Simulation summary

| crystal | symmetry | case | theory | remark | result | expt. |
|---|---|---|---|---|---|---|
| Rb2InBiCl6 | R3 | - | DFT (r2SCAN) | - | mass per unit volume 3.339 g cm⁻³; avg. NN distance rNN 2.877 Å; cell parameter a 7.947 Å; mean distance between the rubidium site and the 6 closest atoms 3.391 Å | - |
| CaGe4O9 | C2, #5 | - | DFT (LDA) | - | computed VBM–CBM gap 3.48 eV | - |
| In3CuSb2Te2 | P-4m2, #115 | -2% uniaxial strain along [100] | PET-OMAD-S (machine-learned potential) | - | lowest zone-centre optic mode frequency (negative when imaginary) 34.91 cm^-1 | - |
| LaLi2AgP2 | P-3m1, #164 | - | SCAN0 | - | computed smallest direct gap 1.727 eV | - |
| Sn2IrCo3Sc6 | I4mm, #107 | - | DFT (r2SCAN) | doubtful: it relaxed to a cell whose proportions differ from the given one's by over 8% | formation energy referenced to the P4/mmm phases of Sc3Ir2Sn and Sc3Co2Sn -5.837 meV atom⁻¹; Poisson's ratio (Voigt–Reuss–Hill average) 0.277; isotropic aggregate VP 5.033 km/s; isotropic aggregate VS 2.796 km/s; Debye temperature ΘD from the average sound velocity 352.6 K | - |
| Mg3ZnO4 | Pm-3m | +2% biaxial strain in the (001) plane, other dimensions held | PBEsol+U | - | computed smallest direct gap 3.114 eV | - |
| LiBF4 | Cmcm | - | hybrid DFT (HSE06) | - | computed smallest direct gap 10.86 eV | - |
| GeClBr | C2/m, #12 | at 1 GPa | r2SCAN+rVV10 | - | cell parameter a 11.81 Å; unit cell dimension b 3.868 Å; c-axis length 7.224 Å; mass per unit volume 3.846 g cm⁻³; avg. NN distance rNN 2.479 Å; shortest Br–X distance (X in the first shell) 2.682 Å | - |
| CdPt2Ru | P4/mmm, #123 | - | DFT-PBEsol | - | electrical resistivity at 300 K 17.0 micro-ohm cm | - |
| CdInSbTe | R3m | - | DFT-PBEsol | - | lowest zone-centre optic mode frequency (negative when imaginary) 29.48 cm^-1 | - |
| ordered Mg0.4Hg0.2Zn0.4S | I-4m2, #119 | at 1.5 GPa | hybrid DFT (HSE06) | - | computed VBM–CBM gap 2.63 eV | - |
| Zn3BeTe4 | I-42m, #121 | +1% biaxial strain in the (001) plane | hybrid DFT (HSE06) | - | computed VBM–CBM gap 2.65 eV | - |
| NbZr2CN2 | I4mm | on the lattice of HfZr2CN2 | DFT (r2SCAN) | - | c-axis resistivity scaling figure of merit (ρ0λ) 25.54 10⁻¹⁶ Ω m² | - |
| Cs2GeCl5Br | I4mm, #107 | +0.8% uniaxial strain along [110] | DFT-PBEsol | - | lowest zone-centre optic mode frequency (negative when imaginary) 44.54 cm^-1 | - |
| Zn2Au2LaMg | P-3m1, #164 | - | DFT-PBEsol | - | mean atomic volume 19.9 Å^3/atom | - |
| Ir2MoHf3 | Cmmm, #65 | - | DFT (r2SCAN) | - | formation enthalpy -0.80 eV atom⁻¹ | - |
| LaAlCN2O2 | P3m1 | - | DFT-PBEsol | - | formation enthalpy -1.55 eV atom⁻¹ | - |
| Zr3S2SeTe3 | R3 | - | rVV10 | - | formation enthalpy -1.21 eV atom⁻¹ | - |
| Cs2NaLiZn2Se4 | C222 | - | vdW-DF2 | - | mh* (harmonic average over directions) 0.606 mₑ | - |
| Pt3MoMg2 | P4/mmm, #123 | - | r2SCAN+SOC | - | formation enthalpy -0.65 eV atom⁻¹ | - |
| ordered Cd0.75Zn0.25S0.75Te0.25 | P3m1, #156 | - | DFT-PBEsol | without LO-TO splitting | highest optical phonon frequency at Γ 315 cm^-1 | - |
| ordered Cs1.5Rb0.5Se | P-4m2, #115 | - | DFT (r2SCAN) | - | conduction-band effective mass 0.34 mₑ | - |
| Pt4Ir | I4/m, #87 | - | PET-OMat-S (machine-learned potential) | - | mean atomic volume 15.4 Å^3/atom | - |
| HgSe | Pnma, #62 | -0.75% biaxial strain in the (100) plane | PET-OMAD-S+D3(BJ) (machine-learned potential) | doubtful: it relaxed to a cell whose proportions differ from the given one's by over 8% | mean atomic volume 24.7 Å^3/atom | unstrained HgSe (F-43m): volume 27.98 Å³/atom (diffraction) |